{"compound": "MgRh5", "space_group": "R32", "method": "mBEEF", "mean atomic volume [Å³/atom]": 13.8}
{"compound": "Ta5Pd", "space_group": "Cmmm", "method": "GGA-PBEsol", "mean atomic volume [Å³/atom]": 17.1}
{"compound": "Ba2AuAs", "space_group": "Fm-3m", "method": "HSE06 hybrid DFT", "mean atomic volume [Å³/atom]": 31.9}
{"compound": "CaCuO2", "space_group": "P4/mmm", "system": "-0.8% biaxial strain in the (110) plane", "method": "MS2", "mean atomic volume [Å³/atom]": 11.5}
{"compound": "CoGaGe", "space_group": "F-43m", "method": "r2SCAN meta-GGA", "mean atomic volume [Å³/atom]": 14.5}
{"compound": "AlBN2", "space_group": "Cm", "system": "at 1.5 GPa", "method": "rev-vdW-DF2", "mean atomic volume [Å³/atom]": 9.0}
{"compound": "CsNaS", "space_group": "P-6m2", "method": "AM05", "mean atomic volume [Å³/atom]": 32.8, "lab value": "CsNaS (P4/nmm): volume = 30.43 Å³/atom (diffraction)"}
{"compound": "AuNi2Zn", "space_group": "I-4m2", "method": "HSE06 hybrid DFT", "mean atomic volume [Å³/atom]": 12.9}
{"compound": "GaAlP2", "space_group": "R3m", "method": "vdW-DF-cx", "mean atomic volume [Å³/atom]": 21.2}
{"compound": "MoCuAl4", "space_group": "P4/mmm", "method": "MACE-MPA-0 (machine-learned potential)", "remark": "doubtful: it relaxed to a cell whose proportions differ from the given one's by over 8%", "mean atomic volume [Å³/atom]": 16.8}
{"compound": "CrTe2", "space_group": "Pa-3", "method": "r2SCAN meta-GGA", "mean atomic volume [Å³/atom]": 25.3}
{"compound": "SrAg2PtGe", "space_group": "I4mm", "method": "r2SCAN meta-GGA", "mean atomic volume [Å³/atom]": 21.3}
{"compound": "TaNbPt8", "space_group": "P4/m", "method": "HSEsol+SOC", "mean atomic volume [Å³/atom]": 15.1}
{"compound": "PtNi2Al3", "space_group": "P4/mmm", "method": "HSE06 hybrid DFT", "mean atomic volume [Å³/atom]": 12.6}
{"compound": "Cd2HgSeTe2", "space_group": "P3m1", "method": "GGA-PBEsol", "mean atomic volume [Å³/atom]": 32.3}
{"compound": "InAl2N3", "space_group": "Cmc2_1", "method": "PET-OMAD-S (machine-learned potential)", "mean atomic volume [Å³/atom]": 11.9}